1. Pt3ZnO6 in #65, +0.5% uniaxial strain along [100]: HSE06@PBE calculated minimum direct band gap 1.352 eV
2. InAlSe2 in #8, -2% uniaxial strain along [100]: PBE0@PBE calculated minimum direct band gap 2.702 eV
3. orthorhombic LaLuO3, +1.6% biaxial strain in the (010) plane: HSE06@PBE calculated minimum direct band gap 7.387 eV [expt.: LaLuO3 (Pnma): optical gap 5.6 eV (at an unstated temperature, on a single crystal)]
4. GaAl7P8 in #160, +2% biaxial strain in the (11-20) plane, other dimensions held: DFT-LDA calculated minimum direct band gap 1.806 eV
5. C in #227, +3% biaxial strain in the (001) plane: hybrid DFT (HSE06) calculated minimum direct band gap 6.205 eV [expt.: unstrained C (diamond, Fd-3m): smallest direct gap 7.3 eV (Γ25'v to Γ15c)]
6. MgZnO2 in #156, -1.6% uniaxial strain along [11-20]: HSE06@PBE calculated minimum direct band gap 3.433 eV [expt.: MgZnO2 (alloy, P63mc): band gap 4.5 eV (film)]
7. GeSnO4 in #65: hybrid DFT (HSE06) calculated minimum direct band gap 2.830 eV
8. LiCH3O3 in Pna21: PBEsol0 calculated minimum direct band gap 7.903 eV